| formula | symmetry | case | theory | theoretical lowest direct band-gap energy E_dir [eV] | measured |
|---|---|---|---|---|---|
| O6Si2Sn | C222 | +2% uniaxial strain along [010] | HSE06@PBE | 5.115 | - |
| ordered In0.5Ga0.5Se | - | freestanding sheet, +0.8% uniaxial strain in its plane, at right angles to a shortest lattice vector | HSE06+D3(BJ) | 2.249 | - |
| CrO3 | Ama2 | +0.8% biaxial strain in the (010) plane | r2SCAN | 2.347 | unstrained CrO3 (Ama2): optical gap 2.0 eV |
| MgNb2O6 | P42/mnm | -1.5% biaxial strain in the (001) plane, other dimensions held | PBEsol | 2.412 | unstrained MgNb2O6 (Pbcn): optical gap 4.2 eV (single crystal, 15 K, optical absorption edge) |